DFT results

Formula  Symmetry  Case  Functional  Result  observed
ordered BaZr$_{0.5}$Ti$_{0.5}$O$_3$  P4mm, tetragonal  substitutional La on the Zr site ($\mathrm{La_{Zr}}$), 1 in every 4 substituted  PBE  lattice parameter along the a axis 5.858 Å; length of lattice vector c 4.378 Å; average bond length at the dopant site (6 nearest neighbors) 2.331 Å; atomic volume change ΔΩ/Ω$_0$ 4.738 %  -
CGeSi$_6$  P3m1, trigonal  substitutional P on the Ge site ($\mathrm{P_{Ge}}$), 1 in every 4 substituted  PBE  lattice parameter along the a axis 3.686 Å; length of lattice vector c 12.24 Å; average bond length at the dopant site (4 nearest neighbors) 2.309 Å; atomic volume change ΔΩ/Ω$_0$ -0.845 %  -
A15 V$_3$Ge  -  -  LDA  lattice parameter along the a axis 4.665 Å  a = 4.769 Å (beta-W type (A15), X-ray diffraction)
Ga$_2$Al$_3$NP$_4$  Cm, monoclinic  -  PBEsol  lattice parameter along the a axis 12.30 Å; cell parameter along the b axis 3.706 Å; length of lattice vector c 9.105 Å; crystal density 3.323 g/cm3; mean NN distance 2.186 Å; cell angle beta (conventional cell) 120.4 degrees  -
PdSn intermetallic  Pnma, orthorhombic  -  PBEsol  lattice parameter along the a axis 6.123 Å; cell parameter along the b axis 3.926 Å; length of lattice vector c 6.298 Å; crystal density 9.878 g/cm3; mean NN distance 2.656 Å; shortest interatomic contact 2.656 Å  a = 6.13, b = 3.87, c = 6.32 Å (diffraction, on the paper's own axes)
Sc3AlN4  I4/mmm  Pb substituting for Al, 1 in 4  r2SCAN  lattice parameter along the a axis 4.478 Å; length of lattice vector c 8.942 Å; average bond length at the dopant site (6 nearest neighbors) 2.395 Å; atomic volume change ΔΩ/Ω$_0$ 4.053 %  -
ordered Sn$_{0.5}$Si$_{1.5}$GeC  Pmm2, orthorhombic  substitutional P on the Ge site ($\mathrm{P_{Ge}}$) (2-fold site), 1 in every 8, with +3% equibiaxial strain parallel to (001) in the ordered crystal's frame  PBEsol  lattice parameter along the a axis 3.222 Å; cell parameter along the b axis 8.071 Å; length of lattice vector c 5.258 Å; average bond length at the dopant site (2 nearest neighbors) 2.349 Å; atomic volume change ΔΩ/Ω$_0$ -0.598 %  -
CuAl$_3$ intermetallic  C2/m, monoclinic  -  PBEsol  lattice parameter along the a axis 9.002 Å; cell parameter along the b axis 2.806 Å; length of lattice vector c 4.789 Å; crystal density 4.045 g/cm3; mean NN distance 2.659 Å; cell angle beta (conventional cell) 101.3 degrees  -
W2Se3Te  P3m1  Sb substituting for Se (site 2 of 3), 16.7% Sb  PBE+D3(BJ)  lattice parameter along the a axis 3.310 Å; length of lattice vector c 13.34 Å; average bond length at the dopant site (3 nearest neighbors) 2.843 Å; atomic volume change ΔΩ/Ω$_0$ 1.283 %  -
HfSiC$_2$  P3m1, trigonal  substitutional P on the C site ($\mathrm{P_{C}}$) (site 3 of 6), 5.56% P doping  r2SCAN  lattice parameter along the a axis 3.331 Å; length of lattice vector c 16.79 Å; average bond length at the dopant site (4 nearest neighbors) 2.355 Å; atomic volume change ΔΩ/Ω$_0$ 2.885 %  -
TiTaNbAl$_9$ intermetallic  Fmm2, orthorhombic  substitutional Cd on the Al site ($\mathrm{Cd_{Al}}$) (next to 8 Al, 1 Nb, 1 Ta and 2 Ti), 1 in every 27 substituted  PBE  lattice parameter along the a axis 5.460 Å; cell parameter along the b axis 8.643 Å; length of lattice vector c 16.42 Å; average bond length at the dopant site (12 nearest neighbors) 2.879 Å; atomic volume change ΔΩ/Ω$_0$ 1.153 %  -
copper antimony disulfide  Pnma, orthorhombic  substitutional P on the S site ($\mathrm{P_{S}}$) (3-fold site), 1 in every 16 substituted  PBEsol  lattice parameter along the a axis 6.025 Å; cell parameter along the b axis 3.756 Å; length of lattice vector c 14.13 Å; average bond length at the dopant site (3 nearest neighbors) 2.351 Å; atomic volume change ΔΩ/Ω$_0$ -0.151 %  -